DFT results

Compound; Space group; Case; Theory; Remark; Atomic volume [Å^3/atom]; lab value
NbW₃SSe₇; P3m1; +2% strain applied along the [11̄00] axis; PBE+D3(BJ); -; 20.1; -
Zr₃MoC₄; C2/m; +1.5% strain applied along the [001] axis; r2SCAN meta-GGA; -; 12.4; -
orthorhombic magnesium germanium nitride; Pna2₁; +1.5% strain applied along the [001] axis; DFT (PBEsol); -; 11.9; -
BaAl₂ZrO₆; P2₁/m; -; DFT (PBEsol); -; 13.9; -
CsLiClBr; R3m; under 1 GPa; PET-OMat-S+D3(BJ) (machine-learned potential); -; 27.6; -
CuGaO2; P4mm; -; PBE+D3(BJ); -; 12.3; CuGaO2 (R-3m): volume 11.32 Å³/atom (diffraction)
TaTi₃Si₄; Pm; -; PET-OMAD-S (machine-learned potential); -; 14.6; -
matlockite (PbFCl); P4/nmm; -3% biaxial strain in the (100) plane; DFT-LDA; -; 18.4; unstrained PbFCl (P4/nmm): volume 20.32 Å³/atom (diffraction)
Sc₃InAl₂N₆; Cm; -; DFT (PBEsol); -; 13.0; -
VWGe₄; Pmc2₁; -; rSCAN; -; 15.4; -
RbCuTe; P4/nmm; -; r²SCAN+D3(BJ); -; 28.5; -
Sn2SSe; P4/mmm; +0.8% uniaxial strain along [100]; SevenNet-0 (machine-learned potential); -; 26.5; -
Ni; Fm-3m; -; DFT (PBE); -; 10.8; volume 10.94 Å³/atom (diffraction)
CaSrRu₂O₆; Amm2; -; MACE-MPA-0 (machine-learned potential); -; 12.0; -
LuAlO₃ (lutetium orthoaluminate); P6₃/mmc; -; DFT (PBEsol); -; 11.3; -
Co₄NiSi₁₀; Immm; -; MACE-MPA-0 (machine-learned potential); -; 13.0; -
Ni4Cu3In7; P3m1; -; DFT (PBEsol); doubtful; 19.0; -
K₂AgSbCl₆; Fm3̄m; under 2 GPa; PET-OMat-S (machine-learned potential); -; 28.7; -
AgYO2; R-3m; -; DFT (PBE); -; 14.6; -
zinc-blende gallium(III) phosphide; F4̄3m; +1% (110) biaxial strain; DFT-LDA; -; 20.0; unstrained GaP (F-43m): volume 20.24 Å³/atom (diffraction)
HfGeO₄ (hafnium germanate); P4̄m2; -; MACE-MPA-0 (machine-learned potential); -; 10.8; HfGeO4 (I41/a): volume 10.34 Å³/atom (diffraction)
Ta₂AuPd; Pmmm; -; MACE-MPA-0 (machine-learned potential); -; 16.9; -
CsBMo₂O₈; P3̄m1; -; DFT (PBEsol); -; 16.4; -
TiMoAl₂; P4/mmm; -; BLYP; -; 16.3; -
Bi3As; Cm; -; PET-OMat-S (machine-learned potential); -; 32.9; -
TaIrO₄; P2₁/c; under 5 GPa; r²SCAN+D3(BJ)-ATM; -; 10.1; -
PtPdGeSi; Pmn2₁; -; PET-OMAD-S (machine-learned potential); -; 15.3; -
TaNbC₂; P6̄m2; +3% strain applied along the [112̄0] axis; PET-OMat-S (machine-learned potential); -; 13.3; -
Sc₂InGaSe₆; P6̄m2; -; DFT (PBEsol); -; 25.2; -
SnSi₅C₆; P3m1; -1.5% (101̄0) biaxial strain; DFT (PBEsol); -; 11.0; -
W₂In₂PGe; Amm2; -; DFT-LDA; -; 18.6; -
NbWSe₃Te; P3m1; -; r²SCAN+D3(BJ); -; 22.4; -